Simulation summary

PBE gives V3NbN4 (space group P4/mmm) a density of states within about 0.2 eV of the Fermi energy of 0.793 states/eV per atom. AM05 gives NbRu2Al (space group Fm-3m) a density of states within about 0.2 eV of the Fermi energy of 0.081 states/eV per atom. PBEsol gives alpha-Sn (space group Fd-3m) (P = 6 GPa) a density of states within about 0.2 eV of the Fermi energy of 0.029 states/eV per atom, a polycrystalline shear modulus in the Voigt-Reuss-Hill approximation of 22.39 GPa, a Young's modulus E in the Hill approximation of 60.65 GPa, an elastic constant C11 of 89.56 GPa, an elastic constant C12 of 59.31 GPa and an elastic constant C44 of 29.12 GPa. In the lab, Sn (Fd-3m) at ambient pressure shows a C11 of 69 GPa (semiconducting form) and a C12 of 33 GPa (inelastic neutron scattering data). In the lab, Sn (I41/amd) at ambient pressure shows a shear modulus of 18 GPa. In the lab, Sn (body-centred tetragonal, I41/amd) at ambient pressure shows a Young's modulus of 55 GPa. In the lab, Sn (gray tin, Fd-3m) at ambient pressure shows a C44 of 36.2 GPa (300 K). PBEsol gives MoRu₃ (space group P-6m2) a density of states within about 0.2 eV of the Fermi energy of 0.947 states/eV per atom, a ⟨vF⟩ of 4.687 10⁵ m/s, a free-carrier plasma energy averaged over all directions of 7.062 eV, a Drude plasma frequency for light polarized in the basal plane of 7.328 eV, a c-axis Drude plasma frequency of 6.498 eV and a bulk resistivity × MFP, directional mean of 5.534 10⁻¹⁶ Ω m².